CsTlTcF$_{6}$ (space group P4$_{2}$nm)
functional: HSE06
calculated VBM–CBM gap: 4.38 eV

K4NaCuO2S (space group P4/mmm)
functional: r2SCAN+rVV10
energy separation between the two highest valence bands: 0.00 eV

KH3F4 (space group R-3c)
functional: r²SCAN
electron density-of-states effective mass: 0.59 m₀
300 K effective density of conduction-band states N$_{C}$: 1.1e+19 cm⁻³
energy distance from the lowest conduction band to the next: 3.45 eV
m$_{h}$: 20 m₀
hole density-of-states effective mass: 25 m₀
effective density of states in the valence band at 300 K: 3.2e+21 cm⁻³

MnTeO$_{2}$ (space group R-3m)
functional: r2SCAN+U
largest sphere-integrated spin magnetic moment: 4.11 μB

RhGa2Al (space group Cmcm)
functional: r²SCAN
V$_{zz}$ at the Al nucleus: -4.23 ×10²¹ V/m²
EFG asymmetry (Al): 0.59
magnitude of C$_{Q}$(Al): 15.0 MHz
maximum aluminum nuclear quadrupole resonance (NQR) frequency: 4.25 MHz

Au$_{2}$Bi$_{2}$Sb (space group R-3m)
functional: r2SCAN+rVV10
small-sphere absorption in water over the 400–700 nm range: 5.4 μm²/μm³
small-sphere absorption in water over the 700–1350 nm range: 1.3 μm²/μm³

CaSiN$_{2}$ (space group P2$_{1}$/c)
functional: r²SCAN
electron density-of-states effective mass: 2.2 m₀
300 K effective density of conduction-band states N$_{C}$: 8.5e+19 cm⁻³
energy distance from the lowest conduction band to the next: 0.11 eV
m$_{h}$: 1.5 m₀
hole density-of-states effective mass: 3.3 m₀
effective density of states in the valence band at 300 K: 1.5e+20 cm⁻³

C$_{14}$H$_{16}$MnN$_{2}$O$_{6}$ (space group P2$_{1}$/c)
functional: r2SCAN+rVV10
hole density-of-states effective mass: 11 m₀
effective density of states in the valence band at 300 K: 9.2e+20 cm⁻³
separation of the two highest valence bands in the VBM spin channel: 0.00 eV
energy offset to the valence-band maximum of the other spin channel: 2.21 eV

ZrNb$_{2}$As (space group Cmcm)
functional: r²SCAN
avg. Bader vol. (Zr): 16.1 Å3
avg. Bader vol. (Nb): 19.1 Å3
avg. Bader vol. (As): 20.2 Å3

Lu3U2O10 (space group C2/m)
functional: r2SCAN+U
effective density of states in the valence band at 300 K: 1e+21 cm⁻³
separation of the two highest valence bands in the VBM spin channel: 1.03 eV
energy offset to the valence-band maximum of the other spin channel: 1.02 eV

Sc$_{2}$ZrZn$_{5}$ (space group I4/mmm)
functional: r²SCAN
Curie point: 65 K
mean-field transition temperature T$_{MF}$: 84 K
Θ$_{CW}$: 84 K
magnon bandwidth: 331 meV

NiPt4Cu (space group P4/mmm)
functional: r²SCAN
magnetization: 0.27 T
spin polarization at the Fermi level: -23 %

RhIrIn$_{2}$ (space group Pmmm)
functional: r²SCAN
unscreened plasma energy of the conduction electrons: 5.37 eV
minimum principal-axis bare plasma energy ħω_p,min: 4.29 eV
energy of the lowest plasmon mode: 14.78 eV
solar absorptance of an opaque sample: 44 %
luminous transmittance of a 10 nm thick film: 31 %
width of the hyperbolic region: 0.00 eV

Rb2ThSi3O9 (space group P63/m)
functional: r²SCAN
electron occupation of the 4p subshell per rubidium atom: 6.0
normalized first moment of the occupied Rb 4p projected density of states about the VBM: -8.85 eV
electron occupation of the 6d subshell per thorium atom: 1.4
normalized first moment of the occupied Th 6d projected density of states about the VBM: -2.72 eV
electron occupation of the 5f subshell per thorium atom: 0.6
normalized first moment of the occupied Th 5f projected density of states about the VBM: -1.59 eV

TiSnSe$_{2}$ (space group P-6m2)
functional: r²SCAN
heat of formation: -0.89 eV atom⁻¹

La$_{3}$AuSiS$_{7}$ (space group P6$_{3}$)
functional: r2SCAN shifted to the HSE06 gap
calculated absorption onset relative to the band gap: 0.49 eV
direct absorption edge (α = 10 μm⁻¹): 3.44 eV
direct-transition absorption coefficient α(589 nm): 0.00 per μm
ideal PCE at 0.5 μm absorber thickness (direct transitions only): 4.8 %

Mn$_{3}$FeN$_{4}$ (space group I-42m)
functional: r²SCAN
cell volume per atom: 11.0 Å³ per atom

intermetallic Ti4AlBi2 (space group I4/mcm, tetragonal)
functional: r²SCAN
local magnetic moment on Ti: 0.73 μB
local magnetic moment on Al: -0.03 μB
local magnetic moment on Bi: -0.06 μB

BaPd$_{2}$InGa (space group P4/nmm)
functional: r²SCAN
plasma energy ħω_p: 3.99 eV
rms electron group velocity at E$_{F}$: 5.07 ×10⁵ m/s
bulk resistivity × electron mean free path: 17.1 ×10⁻¹⁶ Ω m²
smallest principal plasma frequency: 2.72 eV
highest plasma frequency ω$_{p}$ in any direction: 4.49 eV
resistivity–mean free path product along the best axis: 13.6 ×10⁻¹⁶ Ω m²

ordered Mg$_{7}$In$_{0.5}$Ga$_{0.5}$ (space group P4/mmm)
functional: r²SCAN
interband ε$_{2}$ averaged over 800–2500 nm: 62

Sc4GeSiN (space group Cmcm)
functional: r²SCAN
mean Bader charge on scandium atoms: 1.57 e
mean Bader charge on germanium atoms: -2.14 e
mean Bader charge on silicon atoms: -2.20 e
mean Bader charge on nitrogen atoms: -1.96 e

PtAg$_{2}$Ga$_{8}$ (space group C2/m)
functional: r²SCAN
small-sphere absorption in water over the 400–700 nm range: 9.1 μm²/μm³
small-sphere absorption in water over the 700–1350 nm range: 2.8 μm²/μm³

CaGa$_{3}$(BO$_{3}$)$_{4}$ (space group R32)
functional: r²SCAN
elastic constant C$_{11}$: 331 GPa
elastic constant C$_{12}$: 188 GPa
elastic constant C$_{13}$: 99.5 GPa
elastic constant C$_{33}$: 210 GPa
elastic constant C$_{44}$: 53.9 GPa
elastic constant C$_{14}$: 17.7 GPa

C$_{8}$H$_{16}$Au$_{2}$N$_{8}$Pt (space group P-1)
functional: r2SCAN+rVV10
calculated spin-orbit-corrected direct band-gap energy: 1.82 eV

Mg2IBr3 (space group P-3m1)
functional: HSE06
calculated VBM–CBM gap: 5.26 eV

AlTa$_{7}$N$_{8}$ (space group Fm-3m)
functional: r²SCAN
Im ε$_{inter}$ at ħω = 0.5 eV: 160
Im ε$_{inter}$ at ħω = 0.75 eV: 101
Im ε$_{inter}$ at ħω = 1 eV: 68
Im ε$_{inter}$ at ħω = 1.25 eV: 47
Im ε$_{inter}$ at ħω = 1.5 eV: 26
Im ε$_{inter}$ at ħω = 2 eV: 12

Gd$_{2}$O$_{2}$Se (space group P-3m1)
functional: HSE06
calculated VBM–CBM gap: 3.20 eV
experimental value: optical gap = 3.6 eV (roughly, at an unstated temperature, on a powder)

NbVRu$_{2}$Sb$_{2}$ (space group Pm)
functional: r²SCAN
magnetic moment per atom: 0.00 Bohr magnetons per atom

C6H6Br2O3 (space group C2/c)
functional: r2SCAN+rVV10
E$_{hull}$: 215 meV per atom
cohesive energy (E$_{coh}$): 4.62 eV atom⁻¹
crystal density: 2.34 g/cc

BaSrP2O7 (space group Pnma, orthorhombic)
functional: r2SCAN + SOC
spin-orbit-induced spin splitting in the valence band: 0.00 meV
coefficient α of the SOC-induced valence-band spin splitting: 0.00 eV Å
spin-splitting energy ΔE (CB): 0.00 meV
k-linear conduction-band spin-splitting coefficient: 0.00 eV Å

TaPd2Au2 (space group C2/m)
functional: r²SCAN
small-sphere absorption in water over the 400–700 nm range: 9.8 μm²/μm³
small-sphere absorption in water over the 700–1350 nm range: 3.1 μm²/μm³

CuCd$_{2}$InSe$_{4}$ (space group Cm)
functional: r2SCAN+rVV10
K/G: 3.26
P-wave velocity V$_{P}$: 3.73 km/s
v$_{t}$: 1.74 km/s
mean acoustic wave velocity: 1.96 km/s
θ$_{D}$: 196 K
glass limit of κ$_{lat}$: 0.45 W/mK